Simulation summary

Q: What does r2SCAN give for LaAlV2O8 (P-3m1, #164)?
A: The n(V 3d) per atom summed over filled states is 2.9, the band center ε_3d − E_VBM of occupied V states is -3.38 eV, the n(O 2p) per atom summed over filled states is 4.8 and the band center ε_2p − E_VBM of occupied O states is -2.41 eV.

Task: estimate the r²SCAN+U result for CuMn2O6 (P-31m, #162).
Answer: Cu magnetic moment -0.89 Bohr magnetons and Mn magnetic moment 2.52 Bohr magnetons

Q: What does r2SCAN give for PrRu4P12 (Im-3)?
A: The asymmetry parameter of the electric field gradient at P is 0.60.

Q: What does r²SCAN+rVV10 give for Ba2YNpS6 (P21/c, #14)?
A: The electron band mass is 2.90 m0.

Q: What does r²SCAN+rVV10 shifted to the HSE06 gap give for BiAlS3 (Ama2, #40)?
A: The threshold energy for direct absorption of 1 per micrometer is 3.06 eV, the calculated absorption onset relative to the band gap is 0.41 eV, the threshold energy for direct absorption of 10 per micrometer is 3.31 eV, the optical absorption coefficient for vertical transitions at a wavelength of 589 nm is 0.00 per μm and the ideal PCE at 0.5 μm absorber thickness (direct transitions only) is 3.7 %.

In experiments on PtB (P63/mmc), the volume is 9.91 Å³/atom (diffraction).
Q: What does r2SCAN give for PtB (I4/mmm)?
A: The volume per atom is 13.7 Å^3/atom.

Task: estimate the r²SCAN+rVV10 result for NaLiAl2Te4 (I-4, #82).
Answer: E_form -0.80 eV/atom

Q: What does r2SCAN give for Cs3Pt2O4 (Cmcm)?
A: The effective mass of holes in the c direction is 3.2 m0, the hole mass along the b-axis is 14 m0 and the hole effective mass along the a axis is 14 m0.

Task: estimate the r²SCAN+U result for Co2Mn3O8 (Pmn21, #31).
Answer: hole effective mass along the a axis 7.0 m0, hole mass along the b-axis 8.2 m0 and effective mass of holes in the c direction 17 m0

Q: What does r2SCAN give for PrPt4In (F-43m)?
A: The E_form is -0.86 eV/atom.

Task: estimate the HSE06 result for SrCrReO6 (P312, #149).
Answer: calculated minimum vertical gap between the valence and conduction bands 2.52 eV and calculated fundamental gap including spin–orbit effects 2.43 eV

Q: What does r²SCAN+rVV10 give for AgPd2Te6 (C2/m, #12)?
A: The Vzz(Ag) is -4.04 ×10²¹ V/m², the asymmetry parameter of the electric field gradient at Ag is 0.23, the Vzz(Pd) is 1.33 ×10²¹ V/m², the asymmetry parameter of the electric field gradient at Pd is 0.88, the Pd quadrupolar coupling magnitude is 21.2 MHz and the position of the highest-frequency peak in the palladium NQR spectrum is 5.71 MHz.

Q: What does r²SCAN+U give for LaMnFeO5 (Pbam, #55)?
A: The E_form is -2.50 eV/atom.

Q: What does r2SCAN give for MoNiB2 (P21/m, #11)?
A: The lightness (L*) is 77, the a* value is 2, the b* is 2 and the chroma (C*ab) is 3.

Task: estimate the r2SCAN result for Mg3IrPt2 (Cmmm).
Answer: lightness (L*) 85, a* value 0.00, b* 6 and chroma (C*ab) 6

Task: estimate the r2SCAN result for KGaF4 (Pnma).
Answer: n(F 2p) per atom summed over filled states 5.7 and band center ε_2p − E_VBM of occupied F states -1.25 eV

Task: estimate the r2SCAN result for Ta2Co2Rh (P4/mbm, #127).
Answer: dip position in the reflection spectrum 510 nm and reflectivity at the dip wavelength 49 %

Task: estimate the r2SCAN result for Zr6FeAl2H10 (P-62c, #190).
Answer: dNN(Fe–H) 1.69 Å, dNN(Zr–H) 2.04 Å and first-neighbor distance r(Al–Al) 2.79 Å

Task: estimate the r²SCAN+rVV10 result for RbNaMgTe2 (I-4m2, #119).
Answer: ΔE(VB1–VB2) 0.18 eV

Task: estimate the r2SCAN result for Co2Ni3 (I4/mmm, #139).
Answer: bulk modulus B 223 GPa

Q: What does r²SCAN+rVV10 give for Ba5Sb2AsO (Cmc21, #36)?
A: The dNN(Ba–O) is 2.56 Å, the dNN(Ba–As) is 3.29 Å, the dNN(Sb–As) is 3.32 Å and the dNN(Ba–Sb) is 3.42 Å.

Task: estimate the HSE06 result for Rb2TlInF6 (R-3, #148).
Answer: calculated energy band gap 5.47 eV

Q: What does r2SCAN give for Sc2In (P-62m, #189)?
A: The g(EF) is 0.67 per eV per atom.

Q: What does r2SCAN give for RbGdP4O12 (P21/c, #14)?
A: The valence band effective density of states Nv at 300 K is 1.2e+21 per cm³, the spacing between the uppermost valence band and the next one of like spin is 0.00 eV and the magnitude of the VBM offset between spin channels is 0.03 eV.

Task: estimate the r2SCAN result for MnFe3S4 (P-43m, #215).
Answer: n(Mn 3d) per atom summed over filled states 5.6, band center ε_3d − E_VBM of occupied Mn states -2.97 eV, n(Fe 3d) per atom summed over filled states 6.5, band center ε_3d − E_VBM of occupied Fe states -3.08 eV, n(S 3p) per atom summed over filled states 4.8 and band center ε_3p − E_VBM of occupied S states -4.16 eV

Q: What does r2SCAN give for KHg(SCN)3 (P21/m)?
A: The electron effective mass along a is 0.64 m0, the electron m* (∥ b) is 1.1 m0 and the me* (⊥ ab) is 12 m0.

Task: estimate the r2SCAN result for Ba3Al5 (P63/mmc, #194).
Answer: bulk modulus B 36 GPa

Q: What does r2SCAN give for orthorhombic dicalcium germanide?
A: The elastic stiffness constant C11 is 56.1 GPa, the elastic stiffness constant C12 is 21.9 GPa, the elastic stiffness constant C13 is 20.0 GPa, the elastic stiffness constant C22 is 74.8 GPa, the elastic stiffness constant C23 is 31.3 GPa and the elastic stiffness constant C33 is 72.4 GPa.

Task: estimate the r2SCAN result for Zr2NbMn9 (R-3m, #166).
Answer: elastic stiffness constant C11 175 GPa, elastic stiffness constant C12 28.8 GPa, elastic stiffness constant C13 39.8 GPa, elastic stiffness constant C33 185 GPa, elastic stiffness constant C44 62.9 GPa and elastic stiffness constant C14 2.7 GPa

Task: estimate the r2SCAN result for ZrIrPdGa (F-43m, #216).
Answer: small-sphere absorption in water over the 400–700 nm range 12 μm²/μm³ and small-sphere absorption in water over the 700–1350 nm range 8.3 μm²/μm³

Q: What does r2SCAN give for Na2Pt3In (R-3m, #166)?
A: The Vzz(Na) is -0.16 ×10²¹ V/m², the asymmetry parameter of the electric field gradient at Na is 0.00, the Na quadrupolar coupling magnitude is 0.410 MHz, the position of the highest-frequency peak in the sodium NQR spectrum is 0.205 MHz, the Vzz(In) is -21.8 ×10²¹ V/m² and the asymmetry parameter of the electric field gradient at In is 0.00.

Q: What does r2SCAN give for EuMoON2 (P1)?
A: The n(Eu 5d) per atom summed over filled states is 1.0, the Eu 5d-band center vs. EF (occupied states) is -4.46 eV, the n(Eu 4f) per atom summed over filled states is 6.6, the Eu 4f-band center vs. EF (occupied states) is -0.42 eV, the n(Mo 4d) per atom summed over filled states is 3.8 and the Mo 4d-band center vs. EF (occupied states) is -5.28 eV.